Computed values

Q: What does DFT (PBE) give for a sheet of WMoTe4?
A: The electron affinity is 3.61 eV.

Task: estimate the PBE+D3(BJ) result for the In2AsSb(11-20) surface in R3m (11.2 Å film).
Answer: electron affinity 3.98 eV

Task: estimate the DFT (PBEsol) result for the Ge3Sn(110) surface in C2/m (4.0 Å film, hydrogen-capped).
Answer: electron affinity 3.23 eV

Q: What does HSE06@PBE give for a free-standing 2D crystal of 2H-molybdenum(IV) telluride in P6_3/mmc (1 layer)?
A: The electron affinity is 3.31 eV.
As measured, MoTe2 (P63/mmc) has an electron affinity of 4.14 eV (film, 5.6 nm, UPS valence edge combined with the Tauc gap).